First-principles data

Experiment gives BNH2 (P43212) a volume of 10.14 Å³/atom (diffraction). borazine (BNH2) was studied in PET-MAD-S 1.6+D3(BJ) (machine-learned potential), where its average volume per atom equals 9.4 A^3/atom.
Measurements on C5H7N11O6 (P-1) at ambient pressure find a volume of 9.97 Å³/atom (150 K, diffraction). triclinic C5H7N11O6 (P-1) (under 2 GPa) was studied in r2SCAN+D3(BJ), where its average volume per atom equals 8.9 A^3/atom.
orthorhombic Sc4SnSe3 (Cmmm) (-0.75% (010) biaxial strain) was studied in DFT (r2SCAN), where its average volume per atom equals 21.4 A^3/atom.
Within DFT-PBEsol, trigonal HfMn3Ga8 (P3m1) is found to have an average volume per atom of 15.7 A^3/atom.
Within MACE-MPA-0 (machine-learned potential), monoclinic Sn8S4SeTe3 (C2/m) (ε_[001] = +2%, uniaxial) is found to have an average volume per atom of 28.4 A^3/atom.
orthorhombic Pb3CdSe4 (Amm2) (under 1 GPa) was studied in r2SCAN+rVV10, where its average volume per atom equals 26.8 A^3/atom.
Within r2SCAN+D3(BJ), orthorhombic CS2 (Cmce) (+3% (010) biaxial strain) is found to have an average volume per atom of 26.5 A^3/atom.
Within r2SCAN+D3(BJ)+SOC, Mg3Lu4Al (P4/mmm) (+2.4% biaxial strain in the (001) plane) is found to have an average volume per atom of 24.4 A^3/atom.
When unstrained ZrO2 (Pca21) is measured, the volume is 11.28 Å³/atom (diffraction). orthorhombic ZrO2 (Pca21) (+1.5% (010) biaxial strain) was studied in PET-MAD-S 1.6 (machine-learned potential), where its average volume per atom equals 11.6 A^3/atom.
β-oxygen (O) (under 0.5 GPa) was studied in CHGNet 0.3.0+D3(BJ) (machine-learned potential), where its average volume per atom equals 18.6 A^3/atom.
Sn2C3 (Imma) was studied in r2SCAN+D3(BJ), where its average volume per atom equals 19.3 A^3/atom.
Within DFT-PBEsol, monoclinic Ca2ZnNSb (P21/m) is found to have an average volume per atom of 21.3 A^3/atom.
tetragonal RbKCdO2 (I4mm) (+1.5% (001) biaxial strain) was studied in DFT (r2SCAN), where its average volume per atom equals 23.5 A^3/atom.
Within rVV10, trigonal ZrSn3SSe7 (P3m1) is found to have an average volume per atom of 26.4 A^3/atom.
rhombohedral In3Ga2AsSb4 (R3m) (+0.5% (0001) biaxial strain) was studied in DFT (r2SCAN), where its average volume per atom equals 31.5 A^3/atom.
Within BEEF-vdW, tetragonal VFeNi2 (P4/mmm) (+1% (001) biaxial strain) (remark: doubtful) is found to have an average volume per atom of 11.6 A^3/atom.
Within DFT (LDA), H3CdSCl3 (Pm) (remark: doubtful: it relaxed to a cell whose proportions differ from the given one's by over 8%) is found to have an average volume per atom of 16.7 A^3/atom.
trigonal ScGe2GaTe5 (P3m1) was studied in r2SCAN+rVV10, where its average volume per atom equals 27.6 A^3/atom.
Within r2SCAN+rVV10, monoclinic CaMnCl4 (P2/m) is found to have an average volume per atom of 24.9 A^3/atom.
Within SevenNet-l3i5 (machine-learned potential), trigonal RuCoAg2Al6 (P3m1) (-1.2% (10-10) biaxial strain) is found to have an average volume per atom of 15.9 A^3/atom.
monoclinic SnTiSSe3 (Pm) was studied in rev-vdW-DF2, where its average volume per atom equals 24.3 A^3/atom.
Experimentally, SiSe2 (Ibam) has a volume of 28.28 Å³/atom (diffraction). orthorhombic SiSe2 (Ibam) was studied in r2SCAN+D3(BJ) (remark: doubtful: it relaxed to a cell whose proportions differ from the given one's by over 8%), where its average volume per atom equals 28.0 A^3/atom.
SnS2 (R-3m) was studied in vdW-DF-cx, where its average volume per atom equals 23.3 A^3/atom.
Experiment gives Fe3N (P6322) a volume of 10.58 Å³/atom (diffraction). Fe3N (P6322) (spins parallel) was studied in DFT-PBEsol, where its average volume per atom equals 9.7 A^3/atom.